First-principles data

Within DFT (PBEsol), Ge3Si [P21/m] (+1% biaxial strain in the (001) plane) is found to have a lowest optical phonon at the zone centre (negative if imaginary) of 50.35 cm⁻¹.

ScCrMo4 [C2/m] was studied in DFT (PBEsol), where its density of states within about 0.2 eV of the Fermi level equals 0.775 states/eV per atom.

Within RS-DDH+SOC, C10H10Br4N2Pt [C2/m] is found to have a calculated smallest direct gap of 2.367 eV.

Y2C3N6 [C2/m] (+1.2% biaxial strain in the (001) plane) was studied in SCAN (remark: doubtful), where its hole mass (harmonic mean over directions) equals 1.572 m_e.

TiNiGeSi [Pmn21] was studied in RPA@r2SCAN, where its formation energy equals -0.33 eV/atom.

Within DFT (r2SCAN), ordered HfSi0.5Ge0.5O4 [Pmma] is found to have a formation energy of -3.00 eV/atom.

Within mBEEF, Y3Si [Pm-3m] is found to have a volume of 25.3 Å³/atom.

β-USi2 [P6/mmm] was studied in DFT (PBEsol) (remark: without LO-TO splitting), where its highest zone-center phonon frequency equals 473 cm-1.

Within DFT (PBEsol), Pt2FePd [Imm2] is found to have a density of 15.96 g/cm³, a mean distance to the nearest neighbour of 2.590 Å, a lattice constant a of 2.747 Å, a lattice constant b of 4.572 Å, a lattice constant c of 9.156 Å and a mean distance from the Pd site to its 2 nearest neighbours of 2.577 Å.

Within DFT (PBEsol), ScRh4In3 [Pmmm] is found to have a formation energy of -0.65 eV/atom.

Within DFT (r2SCAN), Co4Pt5Cu [P4/mmm] is found to have an elastic constant C13 of 170.5 GPa, an elastic constant C33 of 311.2 GPa, an elastic constant C44 of 116.0 GPa, a largest spin moment on one atom of 2.200 μB, an orbital moment of the most magnetic element of 0.100 μB and a Poisson's ratio (Hill average) of 0.319.

Ca2TiSnO6 [Fm-3m] was studied in mBJ (remark: doubtful), where its mean electron effective mass equals 3.04 m_e.

BaScAgTe3 [Cmcm] was studied in DFT (PBEsol) (remark: without LO-TO splitting), where its highest zone-center phonon frequency equals 203 cm-1.

Sc3Ti2N4 [R-3m] was studied in hybrid DFT (HSE06), where its formation energy equals -1.75 eV/atom.

Within DFT (PBEsol), Ta2Fe3Co [R-3m] (parallel magnetic moments) (remark: doubtful) is found to have a net magnetic moment of 0.49 μB/atom.

Within DFT (PBEsol), PdPt6 [R-3m] is found to have a volume of 15.1 Å³/atom.

Within DFT (r2SCAN), MgScSn6 [P4/mmm] is found to have a formation energy of -0.07 eV/atom.

ZrTeSe [P-3m1] was studied in rVV10, where its formation energy equals -1.07 eV/atom.

Within hybrid DFT (HSE06), Sc4PtNi2Sn [R-3m] is found to have a lowest optical phonon at the zone centre (negative if imaginary) of -44.79 cm⁻¹.

U4ReOsAl6 [P-3m1] (+1.5% uniaxial strain along [0001]) was studied in PBEsol+SOC, where its density of states within about 0.4 eV of the Fermi level equals 1.739 states/eV per atom, its largest spin moment on one atom equals 1.609 μB and its largest orbital moment on one atom, in size equals 1.066 μB.

Within PBEsol+DMFT, BaMoAsO6 [P312] is found to have a largest lasting moment of a d shell in the paramagnet of 0.780 μB and a largest instantaneous moment of a d shell of 1.634 μB.

Within DFT (r2SCAN), PbCdSTe [R3m] (pressure: 1.5 GPa) is found to have a volume of 26.6 Å³/atom.

chalcopyrite CuAlS2 (under biaxial strain of +0.5% in the (001) plane) was studied in DFT (r2SCAN), where its volume equals 18.4 Å³/atom. Measurements on unstrained CuAlS2 (I-42d) find a volume of 18.57 Å³/atom (diffraction).

Within TASK, ordered Zr0.8Ti0.2In [P4/mmm] is found to have a calculated band gap of 0.00 eV.